DFT results

compound & symmetry & case & theory & remark & result & experiment \\
\hline
FePt2Ni & P4/mmm & -0.75% biaxial strain in the (001) plane & WC & - & D(E) averaged from about 0.2 eV below to about 0.2 eV above E$_{F}$ 0.845 states/eV per atom; mean Fermi velocity ⟨v$_{F}$⟩ 3.346 10⁵ m/s; spin polarisation of the electronic states near the Fermi level -55.35 %; largest atomic spin magnetic moment 3.211 μ_B & - \\
HfTiCoSi$_{2}$ & I-4m2, tetragonal & - & LDA & - & net spin moment 0.14 μB per atom & - \\
SnMnCrO$_{6}$ & P312, trigonal & - & PBEsol & - & D(E) averaged from about 0.2 eV below to about 0.2 eV above E$_{F}$ 0.501 states/eV per atom; spin polarisation of the electronic states near the Fermi level 97.88 %; largest atomic spin magnetic moment 2.672 μ_B & - \\
PuGe$_{2}$ & C2/c, monoclinic & uniaxially strained by +0.75% along [001] & PBEsol & doubtful: the cells may differ in a second way, such as a distortion that only some of them made, so their differences needn't come from the stated change & average transverse strain -0.352 % & - \\
HfFe$_{3}$PtNi & Pmm2, orthorhombic & P = 2.5 GPa & GAM & - & net spin moment 1.42 μB per atom & - \\
SnGeSi2O8 & Pm & - & PBEsol & - & average volume per atom 9.3 Å³ per atom & - \\
NaCuIn$_{2}$Se$_{4}$ & Ama2, orthorhombic & - & PBEsol & - & heat of formation -0.50 eV/atom & - \\
PtNiSi2 & Pm & +1.6% biaxial strain in the (001) plane, other dimensions held & r²SCAN & - & avg. NN distance r$_{NN}$ 2.347 angstrom; d$_{min}$(Ni–first shell) 2.273 angstrom; longest Ni bond length in the first coordination shell 2.846 angstrom & - \\
Ga5Al3P8 & Amm2 & -1% uniaxial strain along [001] & MACE-MPA-0 (machine-learned potential) & - & average volume per atom 20.8 Å³ per atom & - \\
Mg4NiO5 & C2/m & spins parallel & r²SCAN & - & net spin moment 0.20 μB per atom & - \\
La$_{2}$Te$_{2}$S & R-3m, rhombohedral & +1.5% (0001) biaxial strain & MACE-MPA-0+D3(BJ) (machine-learned potential) & - & strain energy per atom 1.698 meV/atom; ⟨σ$_{∥}$⟩ (tension positive) 0.496 GPa & - \\
Ge2SnSiO8 & Pmmm & +2% uniaxial strain along [001], other dimensions held & HSE06 & - & calculated minimum direct band gap 3.330 eV & - \\
SnSi2O6 & C222 & +2.4% biaxial strain in the (001) plane & mBJ & doubtful & reciprocal of the direction-averaged inverse hole effective mass 3.106 m0 & - \\
LaNiCu$_{2}$ & R3m, rhombohedral & - & PET-OMat-S (machine-learned potential) & - & heat of formation -0.22 eV/atom & - \\
PtNiAl$_{2}$ & P4/mmm, tetragonal & - & SCAN & doubtful: it includes the strain energy of another functional's geometry & ΔE (vs. Fm-3m phase) 56.49 meV/atom & - \\
Ba$_{2}$FeTaO$_{6}$ & P4/mmm, tetragonal & +1.6% biaxial strain parallel to (001), zero out-of-plane strain & GAM & not the ground state & D(E) averaged from about 0.2 eV below to about 0.2 eV above E$_{F}$ 0.180 states/eV per atom; spin polarisation of the electronic states near the Fermi level -71.88 %; largest atomic spin magnetic moment 3.873 μ_B; strain energy per atom 6.680 meV/atom; ⟨σ$_{∥}$⟩ (tension positive) 5.061 GPa & - \\
Hf2Rh6C & Fm-3m & - & PET-OMat-S (machine-learned potential) & - & heat of formation -0.75 eV/atom & - \\
Sc$_{6}$Zr$_{3}$SO$_{2}$ & C2/m, monoclinic & strained +2.25% in shear between [001] and [010] & HSE06 & - & D(E) averaged from about 0.4 eV below to about 0.4 eV above E$_{F}$ 0.603 states/eV per atom; strain energy per atom 1.499 meV/atom; shear stress 1.141 GPa & - \\
NbPdNO & P4/nmm, tetragonal & - & LDA & - & heat of formation -0.75 eV/atom & - \\
NbTa$_{2}$Fe$_{3}$ & P4/mmm, tetragonal & - & PBEsol & - & D(E) averaged from about 0.2 eV below to about 0.2 eV above E$_{F}$ 0.812 states/eV per atom; spin polarisation of the electronic states near the Fermi level 62.57 %; largest atomic spin magnetic moment 1.124 μ_B; E$_{MCA}$ (positive: easy axis, negative: easy plane) 0.000 meV/atom; uniaxial magnetocrystalline anisotropy constant K$_{u}$ (positive for easy axis) -0.003 MJ/m³; atomic orbital magnetic moment (most magnetic element) 0.033 μ_B & - \\
Ag$_{2}$C$_{2}$N$_{2}$TeSe & P3m1, trigonal & - & MACE-MPA-0 (machine-learned potential) & without LO-TO splitting & highest-frequency Γ mode without LO–TO splitting 2206 cm-1 & - \\
Nb$_{2}$Co$_{8}$NiGa & P3m1, trigonal & - & TM & - & D(E) averaged from about 0.4 eV below to about 0.4 eV above E$_{F}$ 1.230 states/eV per atom; spin polarisation of the electronic states near the Fermi level -29.05 %; largest atomic spin magnetic moment 1.572 μ_B & - \\
TiSb & P2$_{1}$3, cubic & constrained to the ZrSb lattice & PBEsol & - & Voigt-Reuss-Hill Poisson ratio ν$_{VRH}$ 0.229; longitudinal wave velocity of the polycrystalline aggregate 4.024 km s⁻¹; transverse elastic wave velocity in the polycrystal 2.385 km s⁻¹; Debye temperature from elastic constants 280.3 K & - \\
SrLaAgSe$_{3}$ & C2/m, monoclinic & -0.75% (010) biaxial strain & PET-OMAD-S (machine-learned potential) & - & strain energy per atom 0.469 meV/atom; ⟨σ$_{∥}$⟩ (tension positive) -0.379 GPa & - \\
Be$_{2}$F$_{3}$I & Cm, monoclinic & uniaxially strained by +1.5% along [010] & PET-OMAD-S+D3(BJ) (machine-learned potential) & - & average volume per atom 18.5 Å³ per atom & - \\
Ag4NpO5 & I4/m & - & PBEsol & - & calculated band gap E$_{g}$ 0.00 eV & - \\
Nb$_{6}$CuAsP & P-6, hexagonal & +1.2% (0001) biaxial strain & OFR2 & - & calculated band gap E$_{g}$ 0.00 eV & - \\
BAlPSb & Fmm2 & - & r²SCAN & - & relative energy E$_{rel}$ (reference: P-4m2 ordering) -15.81 meV/atom; D(E) averaged from about 0.4 eV below to about 0.4 eV above E$_{F}$ 0.044 states/eV per atom & - \\
CaSiN$_{2}$ & P4/nmm, tetragonal & - & PBEsol & - & average volume per atom 11.4 Å³ per atom & CaSiN2 (Pbca): volume 12.11 Å³/atom (150 K, diffraction) \\
NaCuSe & Cmme, orthorhombic & +2% biaxial strain parallel to (001), zero out-of-plane strain & AM05 & - & strain energy per atom 3.849 meV/atom; ⟨σ$_{∥}$⟩ (tension positive) 1.166 GPa & - \\
Y4LuSb5 & I4/m & - & HSE06 & - & D(E) averaged from about 0.2 eV below to about 0.2 eV above E$_{F}$ 0.095 states/eV per atom & - \\
Sr$_{3}$CdO$_{4}$ & Pm-3m, cubic & - & PBEsol & - & G$_{H}$ 59.32 GPa; isotropic Young's modulus in the Voigt–Reuss–Hill (VRH) scheme 148.7 GPa; C11 194.6 GPa; C12 53.65 GPa; C44 52.85 GPa & - \\